Calculated properties

| Crystal | Symmetry | Case | Theory | Remark | Result | measured |
|---|---|---|---|---|---|---|
| NiAl<sub>3</sub> | R-3m | (11-20) slab, d<sub>slab</sub> = 4.3 Å | GGA-PBE | - | workfunction 4.41 eV | - |
| SiGe | C2/m | (001) surface, 13.4 Å film, hydrogen-capped | HSE06@PBE | - | computed minimum direct band gap 1.824 eV | - |
| 3C-SiC | - | (110) slab, 9.2 Å layer with hydrogen surface passivation | GGA-PBE | - | electron affinity 3.09 eV | - |
| Mo | - | (001) slab, d<sub>slab</sub> = 7.8 Å | GGA-PBEsol | - | N(E) within ~0.2 eV of E<sub>F</sub> 1.366 states/eV per atom | - |
| 2H-Ge | - | (11-20) slab, 4.0 Å layer with hydrogen surface passivation | PW91 | - | ionization potential (IP) 5.40 eV | - |
| CrPS4 | C2/m | - | HSE | - | maximum local spin moment 3.061 μB | ordered moment = 2.8 μB (for Cr, 3 K, neutron powder diffraction) |
| tetragonal WO<sub>3</sub> | P4/ncc | - | B3LYP | - | computed largest eigenvalue gap in the neighborhood of the Fermi level 2.586 eV; computed electronic gap between occupied and empty levels 2.586 eV | WO3 (P21/c): band gap = 2.8 eV (approximate) |
| TiWCP | R3m | As substituting for P, 1 in 7 | BLYP | - | N(E) within ~0.4 eV of E<sub>F</sub> 0.501 states/eV per atom | - |
| TaNbC<sub>2</sub> | P-6m2 | (11-20) slab, d<sub>slab</sub> = 7.6 Å | GGA-PBEsol | - | N(E) within ~0.2 eV of E<sub>F</sub> 0.408 states/eV per atom | - |
| ZrN | P63/mmc | (10-10) surface, 11.1 Å film | GGA-PBE | - | N(E) within ~0.2 eV of E<sub>F</sub> 0.403 states/eV per atom | - |
| Hf<sub>5</sub>CN<sub>4</sub> | R-3m | O dopant on a N site (site 1 of 2), 8.33% O substitution | GGA-PBEsol | - | lattice parameter a 3.197 Å; lattice parameter c 39.05 Å; ⟨d<sub>NN</sub>⟩ (dopant site, 6-fold coordination) 2.342 Å; relative change in volume per atom 0.122 % | - |
| NiPdSi<sub>2</sub> | Pmn2<sub>1</sub> | (100) slab, d<sub>slab</sub> = 6.8 Å | GGA-PBEsol | - | N(E) within ~0.2 eV of E<sub>F</sub> 0.394 states/eV per atom | - |
| PbSiC<sub>2</sub> | P3m1 | (11-20) slab, d<sub>slab</sub> = 3.4 Å | PW91 | - | computed E<sub>gap</sub> 0.54 eV | - |
| Ge<sub>2</sub>STe | Cm | (010) slab, d<sub>slab</sub> = 8.1 Å | MS2 | - | ionization potential (IP) 5.11 eV | - |
| Hf4CN3 | C2/m | - | GGA-PBE | without LO-TO splitting | top zone-centre optical mode 619 cm-1 | - |
| CoCu<sub>3</sub> | Fm-3m | (110) slab, d<sub>slab</sub> = 6.1 Å | GGA-PBE | - | mean nearest-neighbour (NN) spacing 2.453 Å; slab thickness between the outermost nuclei 4.047 Å; minimum distance between any two atoms 2.425 Å | - |